solid hydrogen peroxide (HO) [P4$_1$2$_1$2], biaxial ε$_∥$ = +1.6%, (110) plane by LDA -> mean atomic volume 6.4 A^3/atom; vs experiment: unstrained HO (P41212): volume 8.24 Å³/atom (diffraction)
rhombohedral Sc$_2$NS [R$\bar{3}$m] by PBEsol (remark: without LO-TO splitting) -> highest phonon wavenumber at q = 0 (without LO–TO splitting) 452 cm⁻¹
cubic Au$_3$In [Pm$\bar{3}$m], keeping the Pd$_3$In lattice by r2SCAN -> mean nearest-neighbor separation 2.832 Å, mean distance d$_{avg}$ of the 12 nearest atoms from the Au site 2.832 Å
Sr2P2O7 [C2/m] by r2SCAN (remark: without LO-TO splitting) -> highest phonon wavenumber at q = 0 (without LO–TO splitting) 1101 cm⁻¹